DFT results

WS3 (No. 191) / GGA-PBEsol / density of states within about 0.4 eV of the Fermi level 0.540 states/eV per atom
Mn (No. 229) / PW91 (remark: not the ground state) / density of states within about 0.2 eV of the Fermi level 1.999 states/eV per atom / mean Fermi velocity 2.574 10⁵ m/s / spin polarisation near the Fermi level 58.45 % / shear modulus (Hill average) 49.75 GPa / Young's modulus (Hill average) 139.9 GPa / elastic constant C11 257.7 GPa; vs observed: Mn (I-43m): Young's modulus 191 GPa (293 K, annealed); Mn (α, I-43m): shear modulus 79.5 GPa
ordered Cd0.5Zn0.5Se0.5Te0.5 (No. 25) / Stillinger-Weber (force field) / lowest optical phonon at the zone centre (negative if imaginary) 97.13 cm⁻¹
YGa2AlN4 (No. 10), fixed YSc2AlN4 cell / DFT-LDA / mean distance to the nearest neighbour 2.116 Å / mean distance from the Ga site to its 6 nearest neighbours 2.213 Å
HfSi2C3 (No. 156) / r²SCAN / formation energy -0.20 eV/atom
nevskite (BiSe) (P-3m1), +1.6% biaxial strain in the (0001) plane, other dimensions held / PBE+D3(BJ) / energy relative to the unstrained cell 4.577 meV/atom / mean in-plane stress, positive in tension 1.668 GPa
NbIrSi (No. 62) / GGA-PBEsol / density 11.85 g/cm³ / mean distance to the nearest neighbour 2.485 Å / lattice constant a 6.394 Å / lattice constant b 3.781 Å / lattice constant c 7.263 Å / mean distance from the Nb site to its 15 nearest neighbours 2.947 Å; vs observed: a = 6.413, b = 3.795, c = 7.277 Å (diffraction, on the paper's own axes)
GaSb3Se3Te3 (No. 8) / DFT-LDA (remark: doubtful: it includes the strain energy of another functional's geometry) / formation energy -0.12 eV/atom
Zn3S2Se (No. 119), (001) in-plane biaxial strain of -1.5% / r²SCAN / volume 20.3 Å³/atom
CaMn3Al9 (No. 12) / GGA-PBE / volume 15.7 Å³/atom
BiSb3Se3Te3, ultrathin sheet / GGA-PBE (remark: doubtful) / ionization energy 4.92 eV
LaYLu2O6 (No. 123) / GGA-PBEsol / hole mass (harmonic mean over directions) 0.792 m_e
Ca2LaTaN4 (No. 119) / GGA-PBEsol / volume 14.1 Å³/atom
Pb2ZrHfO6 (P4mm), on the lattice of Pb2ZrTiO6 / HSEsol / theoretical band gap 3.15 eV
Sb2SeTe2 (No. 160) / PET-OMAD-S+D3(BJ) (machine-learned potential) (remark: without LO-TO splitting) / highest zone-center phonon frequency 178 cm-1; vs observed: Sb2SeTe2 (rhombohedral tetradymite-type, R-3m): highest zone-centre phonon 168 cm⁻¹ (300 K, polarised micro-Raman)
BaFe2Se4 (No. 182) / GGA-PBEsol / volume 28.4 Å³/atom